r2SCAN predicts that winstanleyite (TiTe3O8) has a theoretical band gap of 3.16 eV.

r2SCAN predicts that Ba2H3I [P-3m1] has a theoretical band gap of 2.75 eV.

r2SCAN predicts that Sr3CoN3 [P63/m] has a theoretical band gap of 0.27 eV.

r2SCAN predicts that Ba2MoO3F4 [Cc] has a theoretical band gap of 3.64 eV.

r2SCAN+rVV10 gives spinel Ho2MgSe4 (remark: 4f levels left out) a theoretical band gap of 1.76 eV.

r2SCAN gives SrLaCuS3 [Pnma] a theoretical band gap of 1.35 eV. As measured, SrLaCuS3 (alloy, Pnma) has a band gap of 1.86 eV (diffuse reflectance).

r2SCAN predicts that Ba3SnO4 [Pmn21] has a theoretical band gap of 2.30 eV.

r2SCAN predicts that MgMnN2 [R-3m] has a theoretical band gap of 1.24 eV.

r2SCAN gives NdPO4 [P21/c] (remark: 4f levels left out) a theoretical band gap of 6.34 eV.

r2SCAN+rVV10 gives Sr3SeS2 [P-3m1] a theoretical band gap of 2.66 eV.

r2SCAN predicts that Ca2Ni12P7 [P-6] has a theoretical band gap of 0.00 eV.

r2SCAN+U predicts that PbFe3(PO4)(SO4)(OH)6 [R3m] has a theoretical band gap of 2.68 eV.

r2SCAN predicts that Sc3B5O12 [Pmna] has a theoretical band gap of 4.58 eV.

r2SCAN+U predicts that Y2ZnMnO6 [P21/c] has a theoretical band gap of 2.45 eV.

r2SCAN+U predicts that La3Ni2O7 [Cmcm] has a theoretical band gap of 0.00 eV.

r2SCAN gives Sr6MgRu2O12 [C2/m] a theoretical band gap of 1.41 eV.

r2SCAN predicts that CuAlSeS [Cc] has a theoretical band gap of 1.88 eV.

r2SCAN+rVV10 predicts that ZnInGaTe4 [I-4] has a theoretical band gap of 1.44 eV.

r2SCAN predicts that Na2CuP [Cmcm] has a theoretical band gap of 0.82 eV.

r2SCAN gives CaLaAl3O7 [P21] a theoretical band gap of 5.01 eV.

r2SCAN predicts that Sr5Ta4O15 [P-3m1] has a theoretical band gap of 3.56 eV. In the lab, it shows a band gap of 4.75 eV (hexagonal, powder).

r2SCAN+rVV10 gives Bi2SeS2 [Immm] a theoretical band gap of 1.05 eV.

r2SCAN+rVV10 gives TaS3 [P21/m] a theoretical band gap of 0.14 eV. Experimentally, TaS3 (orthorhombic, C2221) has a band gap of 0.14 eV (Peierls gap 2Δ of the charge-density-wave state).

r2SCAN gives scheelite-type NaReO4 a theoretical band gap of 4.07 eV.